| compound | symmetry | case | observed | method | V/N [Å³/atom] |
|---|---|---|---|---|---|
| C4H6I2N2Zn | Cmcm | at 4 GPa | C4H6I2N2Zn (Cmcm) at ambient pressure: volume 17.37 Å³/atom (220 K, diffraction) | DFT (LDA) | 12.8 |